Computed values

With HSE06, we obtain for C8H6CrSe4 in P-1, No. 2 a calculated VBM–CBM gap of 2.39 eV.

With HISS, we obtain for rock-salt SbU a calculated VBM–CBM gap of 0.00 eV. Experiment gives it a band gap of 0 eV (NaCl type, metallic, no gap).

Calculations on Hg2PbS4Zn in R3m, No. 160 with PBEsol0 yield a calculated VBM–CBM gap of 1.91 eV.

Calculations on Cu2O2Se2Sr2Zn in I4/mmm, No. 139 with N12-SX yield a calculated VBM–CBM gap of 2.05 eV. Experiment gives it a band gap of 2.16 eV (powder, diffuse reflectance).

With HSE06, we obtain for AsNbP in P2/c, No. 13 a calculated VBM–CBM gap of 0.00 eV.

With HSE06, we obtain for Be2Zn3Se5 in R3m a calculated VBM–CBM gap of 3.05 eV.

Calculations on Pt10TaTi in Pmmm, No. 47 with HSE06 yield a calculated VBM–CBM gap of 0.00 eV.

Calculations on PbSb2O6 in P-31m (+0.75% uniaxial strain along [1-100]) with LDA yield a calculated VBM–CBM gap of 1.64 eV. Experimentally, unstrained PbSb2O6 (P-31m) has a band gap of 3.54 eV (powder, UV-vis diffuse reflectance).

Calculations on CaO3Zr in Amm2, No. 38 with M05-2X yield a calculated VBM–CBM gap of 8.20 eV.

With LDA, we obtain for NiCuCl6 in R-3 a calculated VBM–CBM gap of 0.00 eV.

Calculations on TaMo7 in P4/mmm (-1.6% uniaxial strain along [110]) with PBEsol yield a calculated VBM–CBM gap of 0.00 eV.

With MGGAC, we obtain for LuNbSe4 in C2/c (-0.5% biaxial strain in the (001) plane) a calculated VBM–CBM gap of 0.25 eV.

Calculations on BrPdS in C2/m, No. 12 ((001) biaxial strain, ε = +1.5%) with HSE06 yield a calculated VBM–CBM gap of 1.41 eV.

Calculations on Al8P5As3 in Pm with LDA yield a calculated VBM–CBM gap of 1.25 eV.

With HSE06, we obtain for CTe2 in Pa-3 a calculated VBM–CBM gap of 1.79 eV.

Calculations on CdF6Si in R-3, No. 148 with DD-r²SCANH yield a calculated VBM–CBM gap of 11.00 eV.

With r2SCAN, we obtain for La4PTe3 in I4/mmm, No. 139 a calculated VBM–CBM gap of 0.00 eV.

With B1WC, we obtain for C14H18Br2N2Pd in P-1, No. 2 (under 2 GPa) a calculated VBM–CBM gap of 3.62 eV.

Calculations on ZrTiSSe3 in Pm (+1% uniaxial strain along [001]) with HSE06 yield a calculated VBM–CBM gap of 0.50 eV.

Calculations on anatase (O2Ti) ([001], [110] shear strain component = +0.75%) with SCAN yield a calculated VBM–CBM gap of 2.63 eV. In experiments on unstrained O2Ti (anatase, I41/amd), the band gap is 3.3 eV (298 K, stated as direct).

With r2SCAN, we obtain for FeNiO6Ti2 in R3, No. 146 a calculated VBM–CBM gap of 0.23 eV.

Calculations on MnAl in P4/mmm (+3% uniaxial strain along [110], other dimensions held) with WC yield a calculated VBM–CBM gap of 0.00 eV.

With HSE06+D3(BJ), we obtain for beta-O5V2 ((001) biaxial strain, ε = +2%) a calculated VBM–CBM gap of 2.72 eV. When unstrained O5V2 (Pmmn) is measured, the band gap is 2.2 eV (indirect).

With vdW-DF-C09, we obtain for Nb in Im-3m, No. 229 ([110], [001] shear strain component = +1.8%) a calculated VBM–CBM gap of 0.00 eV. As measured, unstrained Nb (Im-3m) has a band gap of 0 eV (a metal, no gap).